DFT results

| crystal | symmetry | case | experiment | method | remark | result |
|---|---|---|---|---|---|---|
| ScTi2Cr3 | P4/mmm | - | - | PBEsol+SOC | not the ground state | magnetic moment 0.85 μB per atom |
| LiCs₅SbAs | R3m | - | - | PET-OMat-S (machine-learned potential) | without LO-TO splitting | highest zone-center phonon 426 cm⁻¹ |
| Si₂CSn | Pmm2 | pressure: 4.5 GPa | - | PET-OMat-S (machine-learned potential) | - | volume 16.5 Å³ per atom |
| LaScO3 | P3m1 | on the lattice of LaYO3 | unstrained LaScO3 (Pnma): band gap 6.0 eV (onset of optical conductivity) | hybrid DFT (HSE06) | - | computed smallest direct gap 5.136 eV |
| WO3 | Pm-3m | at 5 GPa | WO3 (P21/c) at ambient pressure: electron mass 0.9 m_e (298 K, approximate value) | hybrid DFT (HSE06) | doubtful | electron effective mass 0.26 electron masses |
| pyrite-type PtP₂ | - | - | - | DFT (PBEsol) | - | bulk modulus 197 GPa |
| TlLi₂AsS₄ | I4̄2m | - | - | DFT (PBEsol) | - | volume 21.7 Å³ per atom |
| V₃C₂ | Cmcm | - | - | DFT (r2SCAN) | - | density of states within about 0.2 eV of the Fermi level 0.454 states/eV per atom; shear modulus (Hill average) 174.9 GPa; Young's modulus (Hill average) 436.1 GPa; Poisson's ratio (Hill average) 0.247; longitudinal speed of sound in a polycrystal 9.268 km/s; transverse speed of sound in a polycrystal 5.374 km/s |
| PtRhV₄ | F4̄3m | ε_biax = +3.6% in the (001) plane | - | PET-OMAD-S (machine-learned potential) | - | energy relative to the unstrained cell 30.97 meV/atom; mean in-plane stress, positive in tension 9.959 GPa |
| Ru₂CaBaO₆ | P3m1 | - | - | PBEsol+DMFT | - | largest lasting moment of a d shell in the paramagnet 0.881 μB; largest instantaneous moment of a d shell 1.733 μB; mass enhancement of the quasiparticles 1.884 |
| Pb₂Rh₃Ba | P6/mmm | - | - | HSE12+SOC | - | computed band gap 0.00 eV |
| PtScNS | P4/mmm | - | - | revTPSS | - | volume 14.3 Å³ per atom |
| TiMnRh2 | Pmmm | - | - | PET-OMat-S (machine-learned potential) | - | shear modulus (Hill average) 67.42 GPa; Young's modulus (Hill average) 175.6 GPa; Poisson's ratio (Hill average) 0.302; longitudinal speed of sound in a polycrystal 5.168 km/s; transverse speed of sound in a polycrystal 2.752 km/s; elastic Debye temperature 376.3 K |
| SiSn | I4̄ | ε_biax = -1.6% in the (001) plane | - | BEEF-vdW | - | volume 27.3 Å³ per atom |
| SiS₂ | P6₃/mmc | - | SiS2 (Ibam): formation enthalpy -250 kJ/mol, or -0.88 eV/atom (298 K, thermochemical tables) | r²SCAN+D4 | - | formation energy -0.23 eV per atom |
| Cu₆Sc₂Ge | C2/m | - | - | TASK | - | density of states within about 0.2 eV of the Fermi level 0.437 states/eV per atom |
| CrRu2 | C2/m | -1.2% biaxial strain in the (001) plane | - | PET-OMat-S (machine-learned potential) | - | energy relative to the unstrained cell 5.884 meV/atom; mean in-plane stress, positive in tension -6.109 GPa |
| Pb2Cu2CoO2S2 | I4/mmm | - | - | hybrid DFT (HSE06) | - | magnetic moment 0.30 μB per atom |
| 1T-NbS₂ | - | pressure: 1 GPa | - | rVV10 | - | volume 19.4 Å³ per atom |
| Mn₃LiC | Pm3̄m | - | - | MS-PBEl | - | magnetic moment 1.63 μB per atom |
| Sc₆S | P3̄1m | - | - | DFT (r2SCAN) | - | volume 23.8 Å³ per atom |
| ScBiSn₂Se₂S₃ | Cm | - | - | DFT (PBEsol) | - | volume 25.4 Å³ per atom |
| In₄Mn₃PdY₂ | P4̄m2 | - | - | DFT (PBEsol) | doubtful: the cell is unstable against strain in DFT | elastic constant C11 78.18 GPa; elastic constant C12 78.25 GPa; elastic constant C13 73.05 GPa; elastic constant C33 113.9 GPa; elastic constant C44 4.75 GPa |
| Ti₃C₂ | P3̄m1 | - | - | HSEsol+SOC | - | volume 11.7 Å³ per atom |